Calculated properties

Within DFT-PBEsol, Pb7HgSe7Te (P3m1) is found to have an atomic volume of 34.9 Å^3/atom. B5AlN4P2 (R3) was studied in rMS-RPBEl, where its atomic volume equals 9.1 Å^3/atom. Mo2Cr3C2 (C2/m) (+1.2% uniaxial strain along [100]) was studied in SevenNet-l3i5 (machine-learned potential), where its atomic volume equals 10.6 Å^3/atom. BaV2SnO6 (P4/mmm) was studied in DFT-r2SCAN, where its atomic volume equals 11.8 Å^3/atom. Li3MgPt4Zn4 (Cm) was studied in vdW-DF3-opt1, where its atomic volume equals 13.8 Å^3/atom. Ag2CeN2 (P-3m1) (biaxially strained by -1.2% in the (0001) plane) was studied in r²SCAN-L, where its atomic volume equals 15.2 Å^3/atom. Within DFT-HSE06, ReAu3Cu (C2/c) (biaxially strained by -3% in the (100) plane) (remark: doubtful: the cells may differ in a second way, such as a distortion that only some of them made, so their differences needn't come from the stated change) is found to have an atomic volume of 15.8 Å^3/atom. Within DFT (LDA), Ta5Mn4Fe (P4/mmm) is found to have an atomic volume of 13.5 Å^3/atom. NbWRu2Ni4Si10 (C2) was studied in SevenNet-0 (machine-learned potential), where its atomic volume equals 14.4 Å^3/atom. Ta3W4 (R3m) was studied in EAM (force field), where its atomic volume equals 16.7 Å^3/atom. Within DFT (LDA), Ru2FeAl (Fm-3m) (biaxially strained by +1.6% in the (110) plane) (remark: not the ground state) is found to have an atomic volume of 12.7 Å^3/atom. Al2TeSe (P3m1) was studied in BEEF-vdW, where its atomic volume equals 30.4 Å^3/atom. Within DFT-PBEsol, Fe2AlB2 (Cmmm) (+0.8% biaxial strain in the (001) plane) is found to have an atomic volume of 9.0 Å^3/atom. Experimentally, unstrained Fe2AlB2 (Cmmm) has a volume of 9.28 Å³/atom (diffraction). Ca2ScPt7P3 (I-4m2) was studied in DFT-HSE06, where its atomic volume equals 17.0 Å^3/atom. Within r²SCAN+D3(BJ), C8H7BrO2 (P-1) is found to have an atomic volume of 10.4 Å^3/atom. In experiments on C8H7BrO2 (P-1), the volume is 10.70 Å³/atom (173 K, diffraction). Within SevenNet-l3i5 (machine-learned potential), WCr3P6Sb2 (Cm) is found to have an atomic volume of 15.2 Å^3/atom. Within rev-vdW-DF2, GeClBr (C2/m) (under 2 GPa pressure) is found to have an atomic volume of 25.6 Å^3/atom. Within HISS, CaTl2Bi2 (P63/mmc) is found to have an atomic volume of 35.7 Å^3/atom. HfTi3O8 (C2/m) was studied in GFN1-xTB (tight binding), where its atomic volume equals 9.7 Å^3/atom. Within DFT-r2SCAN, CdZn3Se2Te2 (Pmm2) is found to have an atomic volume of 26.9 Å^3/atom. Ba3NiO4 (R-3c) (uniaxially strained by +1% along [0001]) was studied in PET-OMat-S (machine-learned potential), where its atomic volume equals 19.3 Å^3/atom. AmO2 (P42/mnm) was studied in DFT-PBEsol, where its atomic volume equals 14.6 Å^3/atom. Experimentally, AmO2 (Fm-3m) has a volume of 12.95 Å³/atom (diffraction). Within SevenNet-0 (machine-learned potential), KGaOS (Pmm2) is found to have an atomic volume of 21.2 Å^3/atom. C6N4 (P21/c) (biaxially strained by +0.8% in the (010) plane) was studied in SevenNet-l3i5+D3(BJ) (machine-learned potential), where its atomic volume equals 15.6 Å^3/atom.